SCAN gives a neutral Se vacancy (site 2 of 6) in Ga2Al2TeSe3 (P3m1) (48-atom cell, from the pure elements) (remark: doubtful: it includes the strain energy of another functional's geometry) a defect formation energy of 3.2 eV.
DFT (PBEsol) predicts that a neutral vacant Sc site (VSc) (site 2 of 2) in Sc$_{2}$Ru$_{4}$GaAl (P4/mmm, #123) (32-atom cell, chemical potentials of the pure elements) has a defect formation energy of 2.4 eV.
HSE06@PBE predicts that a free-standing 2D crystal of BiSbSe$_{2}$Te (R3m, #160) (2 layers thick) has a conduction band minimum below the vacuum level of 4.6 eV.
DFT (r2SCAN) gives Ta$_{4}$NbIr$_{5}$ (P4/mmm, #123) a ΔH$_{f}$ of -0.6 eV/atom.
When bulk NaAsS2 (P21/c) is measured, the band gap is 2.23 eV. rSCAN predicts that NaAsS$_{2}$ (001) (C2/c, #15) (11.0 Å slab) has a computed electronic band gap of 1.4 eV.
BEEF-vdW gives TaNbCo4Ga2 (P4/mmm) a net magnetic moment μ of 0.5 μB/atom.
hybrid DFT (HSE06) gives Al substituting for Ga in Ti6Ga2P (P-62m) (1 in 6) an energy of substitution of 0.5 eV.
vdW-DF2 predicts that MnAgIn$_{2}$Se$_{4}$ (I$\bar{4}$2m, #121) has a net magnetic moment μ of 0.5 μB/atom.
When bulk ZnO (wurtzite, P63mc) is measured, the band gap is 3.35 eV (300 K, direct). hybrid DFT (HSE06) predicts that the (001) surface of ZnO (Pnma) (5.2 Å film) has a computed electronic band gap of 3.1 eV.
hybrid DFT (HSE06) gives Ir4Zn5 (I4/mmm) a density of states within about 0.2 eV of the Fermi energy of 0.409 states/eV per atom.
B1WC predicts that InGa$_{6}$As$_{7}$ (R3, #146) has a computed widest gap in the density of states around E$_{F}$ of 1.081 eV and a computed energy gap between occupied and unoccupied states of 1.081 eV.
hybrid DFT (HSE06) predicts that the (0001) surface of Sc4HfAl2 (R-3m) (7.3 Å film) (remark: doubtful: it includes the strain energy of another functional's geometry) has a surface energy per unit area of 1.3 J m⁻².
hybrid DFT (HSE06) predicts that a neutral Al vacancy (site 4 of 4) in TiAl7 (C2/m) (32-atom cell, Al-rich) (remark: doubtful: it includes the strain energy of another functional's geometry) has a defect formation energy of 1.7 eV.
rVV10 gives a substitutional In impurity at the Sn site (InSn) (site 2 of 2) in Sn$_{3}$Ge$_{2}$Se$_{10}$ (P$\bar{3}$m1, #164) (substitution level 1/9) an a-axis length of 3.943 angstrom, a lattice parameter c of 28.05 angstrom, an average distance from the dopant site to its 6 nearest neighbors of 2.808 angstrom and an atomic volume change ΔΩ/Ω$_{0}$ of -0.846 %.
hybrid DFT (HSE06) gives a substitutional Zn impurity at the Pt site (ZnPt) in BaPt$_{4}$Ge$_{12}$ (Im$\bar{3}$, #204) (substitution level 1/8) a density of states within about 0.4 eV of the Fermi energy of 0.395 states/eV per atom.
r2SCAN+rVV10 predicts that PdNi$_{4}$Cu$_{4}$ (110) (I4/mmm, #139) (10.7 Å slab) has a WF of 4.7 eV.
DFT (r2SCAN) predicts that Cu$_{2}$InAlS$_{4}$ (I$\bar{4}$2m, #121) has an a-axis length of 5.414 angstrom, a lattice parameter c of 10.73 angstrom, a theoretical density of 4.192 g/cc, a mean nearest-neighbour distance of 2.304 angstrom and a minimum atomic pair distance r$_{min}$ of 2.267 angstrom.
PBEsol+U gives a substitutional Zn impurity at the Fe site (ZnFe) in Ba$_{3}$Fe$_{2}$InO$_{9}$ (P$\bar{3}$m1, #164) (substitution level 1/4) a density of states within about 0.4 eV of the Fermi energy of 0.588 states/eV per atom, a spin polarization P close to the Fermi level of 0.40 %, a total magnetization of the cell of 10.66 Bohr magnetons and a maximum site-projected spin moment of 3.515 Bohr magnetons.
DFT (PBEsol) predicts that Ti$_{2}$VSi$_{2}$Ge (Cmmm, #65) has an average volume per atom of 14 A^3/atom.
DFT (PBEsol) predicts that Fe$_{3}$CoPtNi$_{5}$ (Pm, #6) has a density of states within about 0.4 eV of the Fermi energy of 0.971 states/eV per atom, a spin polarization P close to the Fermi level of -48.22 %, a maximum site-projected spin moment of 2.696 Bohr magnetons and a formation energy referenced to the P2/m phases of Fe$_{3}$Pt$_{2}$Ni$_{5}$ and Fe$_{3}$Co$_{2}$Ni$_{5}$ of 6.408 meV/atom.
In the lab, MnSb2 (Pnnm) shows an ordered moment of 2.7 μB (for Mn, 4 K, powder neutron diffraction). DFT (r2SCAN) gives MnSb2 (Pa-3) an elastic modulus C$_{44}$ of 23.20 GPa, a maximum site-projected spin moment of 3.663 Bohr magnetons, a ν$_{H}$ of 0.295, a speed of sound (longitudinal, polycrystalline) of 3.796 km/s, a v$_{t}$ (polycrystal) of 2.046 km/s and an elastic Debye temperature θ$_{D}$ of 235.0 K.
DFT (PBEsol) gives Sr$_{5}$Ca$_{2}$ (100) (C2/c, #15) (9.1 Å slab) a WF of 2.5 eV.
DFT (LDA) predicts that Zr$_{3}$MoAl$_{2}$N$_{2}$ (11$\bar{2}$0) (P3m1, #156) (7.9 Å slab) has a WF of 3.5 eV.
DFT (PBEsol) predicts that the (100) surface of ThOsSi3 (I4mm) (12.6 Å film) has a WF of 4.2 eV.